Computed values

CoCeSi3 (I4mm, no. 107) | DFT (r2SCAN) | bulk modulus: 119 GPa
zinc indium selenide (I-4, no. 82) | G0W0 with the Wannier-Mott model (from r2SCAN) (remark: with the binding by the Wannier-Mott model) | calculated G0W0+BSE optical gap: 2.18 eV | lowest zero-momentum exciton energy EX (G0W0/BSE): 2.18 eV; vs experimental value: band gap 1.82 eV (defect chalcopyrite, photoelectric)
Al2CS (I-42d, no. 122) | r2SCAN+rVV10 | formation energy per atom: -0.72 eV per atom
MoAg3Se4 (P-43m, no. 215) | r2SCAN+rVV10 | formation energy per atom: -0.15 eV per atom
lithium hexafluorostannate (P-31m, no. 162) | r2SCAN+rVV10 | modulus of rigidity: 45 GPa | E-modulus: 111 GPa
Sc4CaO6 (C2/m, no. 12) | DFT (r2SCAN) | crystallographic density Dx: 3.96 g/cc | signed distance to the hull of all other phases (positive above): 128 meV atom⁻¹ | E_coh: 6.59 eV per atom | D(EF): 0.33 per eV per atom
Al6Fe (Cmcm, no. 63) | DFT (r2SCAN) | formation energy per atom: -0.13 eV per atom
ScAgBa2O4 (P4/mmm, no. 123) | DD-r2SCANH with spin-orbit coupling | energy by which the lowest direct gap exceeds the band gap with the DD-r2SCANH functional: 0.19 eV
Sn4Al2Fe3 (Cmcm, no. 63) | DFT (r2SCAN) | modulus of rigidity: 39 GPa | E-modulus: 102 GPa
Pt2FeN (P4/nmm, no. 129) | DFT (r2SCAN) | net spin moment: 0.00 Bohr magnetons per atom
Cr2Ti4Ge5 (Ibam, no. 72) | DFT-PBEsol | modulus of rigidity: 106 GPa | E-modulus: 262 GPa
MgBeSi2As4 (I-4) | r2SCAN, quasi-harmonic to first order | average linear CTE at 300 K (r2SCAN): 5.6 10⁻⁶/K | mean linear CTE (300–1000 K, r2SCAN): 6.7 10⁻⁶/K | r2SCAN Grüneisen parameter γ at 300 K: 0.72 | isochoric temperature derivative of pressure at 300 K from r2SCAN: 1.21 MPa/K | r2SCAN a-axis CTE at 300 K: 6.5 10⁻⁶/K | axial thermal expansivity along b at T = 300 K from r²SCAN: 6.5 10⁻⁶/K
Zn2MgO3 (Imm2, no. 44) | hybrid DFT (HSE06) | calculated Eg^dir: 3.23 eV; vs experimental value: Zn2MgO3 (alloy, P63mc): band gap 3.99 eV (film, optical transmission)
ilmenite-type MgGeO3 (R-3), (11-26) surface | DFT (r2SCAN) | γ_surf: 1.41 J/m2
barium digermanide (Pnma, no. 62), temperature: 300, doping: 20 | r2SCAN with spin-orbit coupling | n-type conductivity mass at 300 K and a doping level of 10²⁰ cm⁻³: 0.71 m_0 | power factor S²σ at optimal electron doping at 300 K for a relaxation time of 10 fs: 13.5 μW/(cm K²) | peak thermoelectric power factor (PF) for electrons along the most favorable axis at 300 K with a constant relaxation time of 10 fs: 23.0 μW/(cm K²) | hole m*_cond at p = 10²⁰ cm⁻³ and 300 K: 0.68 m_0 | p-type power factor maximised over carrier concentration at 300 K for a 10 fs scattering time: 5.4 μW/(cm K²) | maximum p-type power factor along the best axis at 300 K (τ = 10 fs): 9.3 μW/(cm K²)
Zn2PdGd (Cmcm, no. 63) | DFT (r2SCAN) (remark: the magnetic order is undecided) | highest magnetic moment on any atom: 7.08 μ_B | μ0M: 0.00 T | absolute value of the spin polarization at EF: 0.00 % | magnetic energy difference ΔE = E_other − EFM (lowest-energy other order): -3 meV per magnetic atom
RuMg2O4 (P4122, no. 91) | DFT (r2SCAN) | crystallographic density Dx: 4.69 g/cc | signed distance to the hull of all other phases (positive above): 35 meV atom⁻¹ | E_coh: 5.19 eV per atom
HfZnN2 (P3m1, no. 156) | r2SCANh | formation energy per atom: -1.20 eV per atom
Ba3S4I2 (C2/c, no. 15) | hybrid DFT (HSE06) | calculated E_gap: 3.25 eV
MgAl2O4 spinel (Fd-3m) | DFT (r2SCAN) | formation energy per atom: -3.25 eV per atom; vs experimental value: formation enthalpy -2299.1 kJ/mol, or -3.4041 eV/atom (298.15 K, oxide melt solution calorimetry)
cryolite-type sodium hexafluoroindate | DFT (r2SCAN) | bulk modulus: 46 GPa
thortveitite-type manganese(II) diarsenate | r2SCAN+U | bulk modulus: 112 GPa
Zn4CsP3 (P4/mmm, no. 123) | LAK | average volume per atom: 22.3 Å³ per atom; vs experimental value: volume 21.56 Å³/atom (200 K, diffraction)
InLiSi2O6 clinopyroxene | r2SCAN+rVV10, harmonic | min. optical phonon freq. at Γ (DFT-r2SCAN, neg. if imag.): 102 1/cm | highest Γ-point phonon frequency without LO-TO splitting (r2SCAN): 1061 1/cm | softest cell-doubling zone-boundary phonon in r2SCAN (imaginary frequencies given as negative): 42 1/cm | largest-magnitude imaginary frequency in the r2SCAN phonon spectrum (shown as negative, 0 if none): 0 1/cm | maximum phonon frequency (r2SCAN): 1158 1/cm | mean phonon wavenumber at the r²SCAN level: 480 1/cm